First-principles data

When Zn substituting for Cu (6-fold site) in BaCu4P2 (R-3m) (1 in 16) is calculated with r2SCAN, the a is 4.068 Å, the unit-cell parameter c is 24.51 Å, the ⟨d⟩ from the doped site to its 6 NNs is 2.520 Å and the ΔV_atom/V_atom is 0.704 %.
Experimentally, YSi2 (P6/mmm) has a = 3.83, c = 4.14 Å (diffraction). We ran r2SCAN on hexagonal yttrium disilicide and found that its a is 4.081 Å and its unit-cell parameter c is 3.984 Å.
We ran r2SCAN on Hf substituting for Zr (site 3 of 3) in ScZr5N6 (C2/m) (1 in 15) and found that its a is 5.595 Å, its unit cell dimension b is 9.700 Å, its unit-cell parameter c is 5.587 Å, its ⟨d⟩ from the doped site to its 6 NNs is 2.250 Å and its ΔV_atom/V_atom is -0.202 %.
We ran HSE06 on Hg₂Zn₃Se₄Te (No. 160) and found that its a is 4.228 Å, its unit-cell parameter c is 51.96 Å, its ρ_calc is 6.446 g cm⁻³, its mean nearest-neighbour (NN) spacing is 2.550 Å and its closest atom–atom distance is 2.454 Å.
We ran r2SCAN on ZnSnGe₂O₇ (No. 5) and found that its a is 6.652 Å, its unit cell dimension b is 8.485 Å and its unit-cell parameter c is 4.922 Å.
When Co substituting for Ru in RuAgCuO4 (Imma) (1 in 4) is calculated with r2SCAN, the a is 5.609 Å, the unit cell dimension b is 5.951 Å, the unit-cell parameter c is 9.871 Å, the ⟨d⟩ from the doped site to its 6 NNs is 1.894 Å and the ΔV_atom/V_atom is -2.765 %.
When ordered Zr₂.₅Ti₀.₅Zn₂ (No. 123) is calculated with r2SCAN, the a is 3.294 Å, the unit-cell parameter c is 17.34 Å, the ρ_calc is 6.755 g cm⁻³, the mean nearest-neighbour (NN) spacing is 2.892 Å and the closest atom–atom distance is 2.873 Å.
When Co substituting for Mn (site 1 of 2) in BiInMn₂O₆ (No. 146) (1 in 8) is calculated with r2SCAN (remark: doubtful: the run may have ended in a false, metastable or unconverged electronic or spin state), the a is 5.390 Å, the unit-cell parameter c is 13.78 Å, the ⟨d⟩ from the doped site to its 6 NNs is 1.966 Å and the ΔV_atom/V_atom is -1.616 %.